DFT results

According to HSE06 hybrid DFT, Ag1 B1 C4 N3 P1 (#160) has a theoretical band gap of 4.96 eV.
At the TASK level, ScInSe3 (scandium indium selenide) (#11) shows a theoretical band gap of 2.31 eV.
At the BLYP+U level, Ti5SnIn2O2 (titanium tin indium oxide) (#139) shows a theoretical band gap of 0.00 eV.
According to HSE12+SOC, HgZn5S4Se2 (P3m1) has a theoretical band gap of 2.20 eV.
At the GAM level, Zn2GeO4 (I-42m) shows a theoretical band gap of 2.42 eV. When Zn2GeO4 (R-3) is measured, the band gap is 4.4 eV (powder, diffuse reflectance).
At the PBE0-1/3 level, Ga4NPAs2 (P-4m2) shows a theoretical band gap of 1.92 eV.
According to r2SCAN+D4, CdZnSSe (P-4m2) has a theoretical band gap of 1.52 eV. Measurements on Cd0.5Zn0.5S0.5Se0.5 (wurtzite, P63mc) find a band gap of 2.43 eV (film, 300 K, optical transmission).
At the HISS level, Al1 Ba1 Ga1 Po4 (#23) shows a theoretical band gap of 1.23 eV.
According to PBEsol+DMFT, Fe6 Ge2 Si1 (#189) has a theoretical band gap of 0.00 eV.
According to SOGGA, YAu2Zn3 intermetallic (#191) (constrained to the YNi2Zn3 lattice) has a theoretical band gap of 0.00 eV.
At the HSEsol level, HfSn3S3Se5 (P3m1) shows a theoretical band gap of 1.05 eV.
According to HISS, Sn (#189) has a theoretical band gap of 0.00 eV. In experiments on Sn (α, Fd-3m), the band gap is 0.0 eV (300 K).
At the HISS+SOC level, Hg3S2Se (C2) shows a theoretical band gap of 1.89 eV.
According to HISS, CaYB2O6 (R-3) (on the lattice of BaYB2O6) has a theoretical band gap of 0.00 eV.
According to DFT (PBEsol), smithsonite (ZnCO3) (pressurized to 6 GPa) has a theoretical band gap of 3.75 eV.
At the rMS-RPBEl level, BaS2 (barium sulfide) (#140) (constrained to the SrS2 lattice) shows a theoretical band gap of 1.85 eV. In experiments on BaS2 (C2/c), the band gap is 2.72 eV (nanostructure, diffuse reflectance).
At the r2SCAN meta-GGA level, ZrPdCu intermetallic (#107) shows a theoretical band gap of 0.00 eV.
At the DD-r2SCANH+SOC level, chalcopyrite-type ZnSnP2 shows a theoretical band gap of 1.70 eV. When ZnSnP2 (I-42d) is measured, the band gap is 1.45 eV (chalcopyrite, 300 K, direct, undoped).
According to r2SCAN+D3(BJ), Ba1 O6 S1 Se1 (#146) has a theoretical band gap of 4.27 eV.
According to r2SCAN meta-GGA, WTa2VC3 (R3m) has a theoretical band gap of 0.00 eV.
According to rev-vdW-DF2, Ge3 S3 Se1 Te2 (#157) has a theoretical band gap of 0.00 eV.
According to DFT (PBEsol), Cd1 Ge1 N2 (#119) has a theoretical band gap of 0.00 eV.
According to HSE06 hybrid DFT, NbRhPtZn intermetallic (#22) has a theoretical band gap of 0.00 eV.
According to DD-r2SCANH, LiTaN2 (lithium tantalum nitride) (#122) has a theoretical band gap of 3.33 eV.
At the r2SCAN+D3(BJ)-ATM level, BaCaMg intermetallic (#107) (+1% equibiaxial strain in (110)) shows a theoretical band gap of 0.00 eV.
At the PBE0 level, SnBi4S7 (P-3m1) (+2.4% uniaxial strain along [11-20], other dimensions held) shows a theoretical band gap of 1.57 eV.
At the HSE06 hybrid DFT level, Ra2SrHf2O7 (radium strontium hafnium oxide) (#139) (constrained to the Ba2SrHf2O7 lattice) shows a theoretical band gap of 5.13 eV.
At the HSE06 hybrid DFT level, Ga7P5As2 (R3m) shows a theoretical band gap of 1.89 eV.
At the r2SCAN+D3(BJ) level, Se1 Te2 (#1) (+0.5% equibiaxial strain in (001)) shows a theoretical band gap of 0.53 eV.
At the MS0 level, SrAuCuSi2 (I-4m2) (+0.8% uniaxial strain along [001]) shows a theoretical band gap of 0.00 eV.
According to HSE06 hybrid DFT, CuZnGaSe3 (copper zinc gallium selenide) (#8) has a theoretical band gap of 1.20 eV.
According to M06-SX, Sr2AuAs (R-3m) has a theoretical band gap of 0.77 eV.